Computed values

## rhombohedral In$_{4}$GaAsSb$_{4}$ (space group R-3m, rhombohedral), at 2 GPa
LDA results
remark: doubtful
density of states within about 0.2 eV of the Fermi energy: 0.555 states/eV per atom

## SnSSe (space group P3m1)
PBE0 results
theoretical smallest direct gap: 2.245 eV

## D022 TaGa$_{3}$, +1% (001) biaxial strain
PBEsol results
minimum optical phonon frequency ω$_{min}$ at the Γ point (imaginary modes negative): 89.94 1/cm

## monoclinic tin zinc oxide (SnZnO$_{2}$) (space group C2/m, monoclinic)
AM05 results
remark: doubtful: it includes the strain energy of another functional's geometry
formation enthalpy: -1.12 eV/atom

## tetragonal hafnium nitride (Hf$_{4}$N$_{3}$) (space group I4/mmm, tetragonal)
PET-OMat-S (machine-learned potential) results
volume per atom: 13.3 Å³ per atom

## monoclinic Zr$_{7}$C$_{3}$N$_{4}$ (space group C2/m, monoclinic), +0.8% (001) biaxial strain
PBE results
volume per atom: 12.7 Å³ per atom

## monoclinic W$_{4}$S$_{7}$Te (space group Cm, monoclinic), uniaxially strained by -1.6% along [100]
vdW-DF2 results
theoretical smallest direct gap: 1.525 eV

## In$_{2}$SeS, nanosheet
PBE results
remark: doubtful
valence band maximum below the vacuum level: 6.25 eV

## tetragonal yttrium indium nitride (YInN$_{2}$) (space group P4/nmm, tetragonal)
PBE results
remark: doubtful
mean electronic dielectric constant ε$_{∞}$: 10.02

## rocksalt chromium mononitride (space group Fm-3m, cubic)
PBEsol results
remark: not the ground state
density of states within about 0.2 eV of the Fermi energy: 1.162 states/eV per atom
average Fermi velocity: 2.500 10⁵ m/s
spin polarisation of the electronic states near the Fermi level: 55.75 %
VRH shear modulus G: 97.50 GPa
E$_{VRH}$: 251.8 GPa
elastic modulus C$_{11}$: 432.3 GPa
measured: Young's modulus 400 GPa (B1-NaCl); CrN (Fm-3m): C11 540 GPa (film, X-ray diffraction strain analysis of a polycrystalline coating)

## monoclinic cadmium zinc oxide (CdZn$_{5}$O$_{6}$) (space group Cm, monoclinic)
PBE results
theoretical smallest direct gap: 0.456 eV

## monoclinic GeSn$_{2}$N$_{4}$ (space group P2$_{1}$/m, monoclinic), strained +1.8% in shear between [100] and [010]
MACE-MPA-0 (machine-learned potential) results
remark: without LO-TO splitting
highest-frequency Γ mode without LO–TO splitting: 747 1/cm

## CdI2, sheet
HSE06@PBE results
theoretical smallest direct gap: 3.564 eV

## germanium (Ge), at 1.5 GPa
LDA results
volume per atom: 21.7 Å³ per atom
measured: Ge (Fd-3m) at ambient pressure: volume 22.64 Å³/atom (298 K, diffraction)

## orthorhombic lithium copper oxide (LiCuO) (space group Cmcm, orthorhombic)
SevenNet-0 (machine-learned potential) results
volume per atom: 13.4 Å³ per atom
measured: LiCuO (I4/mmm): volume 11.50 Å³/atom (diffraction)

## Sb2Te2Se, sheet, +1% biaxial strain in its plane
PBEsol results
E(ε) − E(0): 0.779 meV/atom
average in-plane stress σ$_{2D}$ (+ tensile, − compressive): 0.336 N/m

## MoFe (space group Cmme), +2% uniaxial strain along [100]
PBEsol results
theoretical band-gap energy: 0.00 eV

## monoclinic aluminum gallium oxide (Al$_{3}$GaO$_{6}$) (space group Cm, monoclinic)
PBE+D3(BJ) results
direction-averaged hole mass m$_{h}$ (harmonic mean): 3.692 m_0

## trigonal TaNbCr$_{2}$Al$_{2}$C$_{2}$ (space group P3m1, trigonal)
SevenNet-l3i5 (machine-learned potential) results
bulk modulus: 163 GPa

## orthorhombic zinc indium nitride (Zn$_{2}$InN) (space group Cmcm, orthorhombic)
PET-MAD-S 1.6 (machine-learned potential) results
remark: without LO-TO splitting
highest-frequency Γ mode without LO–TO splitting: 666 1/cm

## half-Heusler TaFeSb, -0.5% (001) biaxial strain
GW (G₀W₀@PBE) results
theoretical band-gap energy: 0.56 eV
measured: unstrained TaFeSb (F-43m): band gap 0.53 eV (room-temperature FTIR reflectance)

## orthorhombic molybdic oxide (MoO$_{3}$) (space group Cmcm, orthorhombic)
LDA results
remark: doubtful: it includes the strain energy of another functional's geometry
formation enthalpy: -2.23 eV/atom
measured: MoO3 (Pnma): formation enthalpy -176.5 kcal/mol (291 K)

## tetragonal barium calcium zirconium oxide (BaCaZr$_{2}$O$_{6}$) (space group P4/mmm, tetragonal)
PET-OMat-S+D3(BJ) (machine-learned potential) results
VRH shear modulus G: 80.06 GPa
E$_{VRH}$: 205.3 GPa
elastic modulus C$_{11}$: 314.6 GPa
elastic modulus C$_{12}$: 82.90 GPa
elastic modulus C$_{13}$: 75.50 GPa
elastic modulus C$_{33}$: 316.9 GPa

## Mn5SbFe2O12 (space group Cm)
r2SCAN results
highest spin magnetic moment among all atomic sites: 4.080 Bohr magnetons

## tetragonal Cd$_{2}$SSe (space group P-4m2, tetragonal), P-4m2-type order, 67% pairs of dissimilar atoms
PBEsol results
volume per atom: 26.5 Å³ per atom

## monoclinic Ge$_{2}$Sb$_{2}$Se$_{2}$Te$_{3}$ (space group Cm, monoclinic), +1.5% (100) biaxial strain
SevenNet-l3i5 (machine-learned potential) results
volume per atom: 30.7 Å³ per atom

## CaSc2Sn2 (space group P4mm)
HSE06 results
remark: doubtful: the step to a band edge, which was taken from another method's bands, may not hold here
theoretical band-gap energy: 0.54 eV

## α-tin(II) sulfide, +1.2% (100) biaxial strain
rVV10 results
remark: without LO-TO splitting
highest-frequency Γ mode without LO–TO splitting: 270 1/cm

## Tl2FeF5 (space group C2/c)
PBE+U results
volume per atom: 18.8 Å³ per atom

## orthorhombic gold tin antimonide (AuSn$_{8}$Sb) (space group C222, orthorhombic), +1.5% (100) biaxial strain
r2SCAN+rVV10 results
remark: doubtful
density of states within about 0.2 eV of the Fermi energy: 0.500 states/eV per atom

## tiemannite (mercuric selenide)
MS2 results
remark: doubtful: it includes the strain energy of another functional's geometry
formation enthalpy: -0.18 eV/atom
measured: formation enthalpy -10.35 kcal/mol (298 K)

## tetragonal Mn$_{2}$FePt$_{9}$ intermetallic (space group P4/mmm, tetragonal)
r2SCAN+rVV10 results
magnetic moment: 1.16 μ_B/atom